Computed values

Q: What does r2SCAN meta-GGA give for rock-salt ScS [Fm-3m] (remark: without LO-TO splitting)?
A: The highest zone-center phonon is 316 cm-1.

Task: estimate the DFT (PBEsol) result for C3Si [P-4m2, No. 115] (+2% (001) biaxial strain, out-of-plane dimension fixed) (remark: without LO-TO splitting).
Answer: highest zone-center phonon 1020 cm-1

Task: estimate the DFT (PBE) result for WNb [Pm-3m, No. 221] (remark: without LO-TO splitting).
Answer: highest zone-center phonon 228 cm-1

Task: estimate the rVV10 result for 3R-MoTe2 (remark: without LO-TO splitting).
Answer: highest zone-center phonon 269 cm-1
As measured, MoTe2 (P63/mmc) has a highest zone-centre phonon of 290 cm⁻¹ (micro-Raman).

Task: estimate the CHGNet 0.3.0 (machine-learned potential) result for WTiO4 [Cmmm] (remark: doubtful: it relaxed to a cell whose proportions differ from the given one's by over 8%; without LO-TO splitting).
Answer: highest zone-center phonon 514 cm-1

Q: What does DFT (PBEsol) give for K2BaGeO4 [I-4, No. 82] (remark: without LO-TO splitting)?
A: The highest zone-center phonon is 698 cm-1.

Q: What does DFT (PBE) give for GaAlPSb [Pmm2, No. 25] (remark: without LO-TO splitting)?
A: The highest zone-center phonon is 379 cm-1.

Q: What does DFT (PBE) give for zinc-blende PbTe (remark: without LO-TO splitting)?
A: The highest zone-center phonon is 100 cm-1.
Measurements on PbTe (Fm-3m) find a highest zone-centre phonon of 31.69 cm⁻¹ (300 K, zone-centre TO phonon).

Task: estimate the DFT (PBEsol) result for a sheet of Al4TeSe2S (+4% uniaxial strain in its plane, at right angles to a shortest lattice vector) (remark: without LO-TO splitting).
Answer: highest zone-center phonon 449 cm-1

Q: What does PET-OMAD-S (machine-learned potential) give for AlB2-type MgB2 [P6/mmm, No. 191] (remark: without LO-TO splitting)?
A: The highest zone-center phonon is 743 cm-1.

Task: estimate the PET-MAD-S 1.6 (machine-learned potential) result for HfZrTi2O8 [Cmm2, No. 35] (remark: without LO-TO splitting).
Answer: highest zone-center phonon 796 cm-1

Task: estimate the DFT (PBE) result for rutile GeO2 [P42/mnm, No. 136] (at 10 GPa) (remark: without LO-TO splitting).
Answer: highest zone-center phonon 842 cm-1
In the lab, GeO2 (rutile-type, P42/mnm) at ambient pressure shows a highest zone-centre phonon of 873 cm⁻¹ (300 K, micro-Raman spectroscopy).

Task: estimate the PET-MAD-S 1.6 (machine-learned potential) result for C15 HfNi2 [Fd-3m, No. 227] (remark: without LO-TO splitting).
Answer: highest zone-center phonon 340 cm-1

Q: What does EAM (force field) give for PtAg3 [Pm-3m] (+2.25% biaxial strain in the (001) plane) (remark: without LO-TO splitting)?
A: The highest zone-center phonon is 190 cm-1.

Q: What does r2SCAN meta-GGA give for ordered AlP0.5As0.5 [P3m1, No. 156] (remark: without LO-TO splitting)?
A: The highest zone-center phonon is 462 cm-1.

Q: What does DFT-LDA give for ordered Sc0.5In0.5N [R-3m, No. 166] (remark: without LO-TO splitting)?
A: The highest zone-center phonon is 594 cm-1.

Task: estimate the MACE-MPA-0 (machine-learned potential) result for alpha-GeTe [R3m, No. 160] (-0.8% (0001) biaxial strain) (remark: without LO-TO splitting).
Answer: highest zone-center phonon 144 cm-1
In experiments on unstrained GeTe (rhombohedral, R3m), the highest zone-centre phonon is 122 cm⁻¹ (A1 mode, Raman).

Task: estimate the SevenNet-l3i5+D3(BJ) (machine-learned potential) result for Li2H2OS [Pm, No. 6] (remark: without LO-TO splitting).
Answer: highest zone-center phonon 3710 cm-1

Q: What does MACE-MPA-0 (machine-learned potential) give for SrBaHf2O6 [Fm-3m] (remark: without LO-TO splitting)?
A: The highest zone-center phonon is 794 cm-1.

Task: estimate the DFT (PBE) result for NaBiS2 [R-3m, No. 166] (-1.5% (0001) biaxial strain) (remark: without LO-TO splitting).
Answer: highest zone-center phonon 254 cm-1

Task: estimate the PW91 result for Ba2ZrSnO6 [Fm-3m, No. 225] (remark: without LO-TO splitting).
Answer: highest zone-center phonon 758 cm-1

Task: estimate the rigid-ion Morse (force field) result for Cu2O [Pn-3m, No. 224] (+2.4% (111) biaxial strain) (remark: without LO-TO splitting).
Answer: highest zone-center phonon 676 cm-1
Experimentally, unstrained Cu2O (cuprite, Pn-3m) has a highest zone-centre phonon of 605 cm⁻¹ (single crystal, infrared reflectance with Kramers-Kronig transformation).

Task: estimate the RPBE result for α-NiS [P63/mmc, No. 194] (remark: without LO-TO splitting).
Answer: highest zone-center phonon 283 cm-1
When NiS (R3m) is measured, the highest zone-centre phonon is 370 cm⁻¹ (Raman).

Q: What does PET-OMat-S (machine-learned potential) give for PbSi4 [R3m] (remark: without LO-TO splitting)?
A: The highest zone-center phonon is 464 cm-1.